DFT results

formula; space group; functional; remark; result; experiment
InAsTe3; P2_1/m; r2SCANh; -; "computed minimum direct energy gap 0.56 eV; mass per unit volume 6.12 g/cm^3; formation energy with respect to competing phases 52 meV per atom"; -
NaInS2; R-3m; HSE; -; "computed minimum direct energy gap 3.02 eV; computed band gap in the presence of spin-orbit coupling 2.80 eV"; band gap = 2.3 eV
BaSrGdBiO6; P-1; HSE; -; computed minimum direct energy gap 3.85 eV; -
SrAg2GeSe4; I-4; HSE; -; "computed minimum direct energy gap 1.69 eV; computed band gap in the presence of spin-orbit coupling 1.59 eV"; -
Ga5SnSb3Te; P1; HSE; -; "computed minimum direct energy gap 0.76 eV; computed band gap in the presence of spin-orbit coupling 0.54 eV"; -
Rb3Au3I8; C2/c; HSE; -; "computed minimum direct energy gap 1.29 eV; computed band gap in the presence of spin-orbit coupling 1.25 eV"; -
CuZn2AlSe4; I-42m; HSE; -; computed minimum direct energy gap 2.24 eV; -
ordered ZnTe0.8Se0.2; I-4; HSE; -; "computed minimum direct energy gap 2.29 eV; computed band gap in the presence of spin-orbit coupling 2.01 eV"; -
Er3CuSnS7; P63; HSE; 4f levels left out; "computed minimum direct energy gap 2.50 eV; computed band gap in the presence of spin-orbit coupling 2.49 eV"; -
YTa7O19; P-6c2; HSE; -; "computed minimum direct energy gap 4.87 eV; computed band gap in the presence of spin-orbit coupling 4.66 eV; mass per unit volume 8.32 g/cm^3; formation energy with respect to competing phases -4 meV per atom"; -
SbAsTe3; C2/m; r2SCAN+rVV10; -; computed minimum direct energy gap 0.43 eV; -
orthorhombic BaCO3; Pnma; HSE; -; "computed minimum direct energy gap 6.28 eV; computed band gap in the presence of spin-orbit coupling 6.28 eV"; -
BaZrN2; P4/nmm; HSE; -; "computed minimum direct energy gap 2.07 eV; computed band gap in the presence of spin-orbit coupling 2.01 eV"; smallest direct gap = 1.99 eV (298 K, diffuse reflectance), band gap = 1.97 eV (polycrystal, optical absorption edge)
LiAlO2; Pna2_1; HSE; -; computed minimum direct energy gap 7.10 eV; -
M-SbOF; -; HSE06+D3; -; "computed minimum direct energy gap 4.41 eV; computed band gap in the presence of spin-orbit coupling 4.38 eV; mass per unit volume 5.39 g/cm^3; formation energy with respect to competing phases -8 meV per atom"; -
ScMo2O6; P2_1; r2SCAN+U; -; computed minimum direct energy gap 1.11 eV; -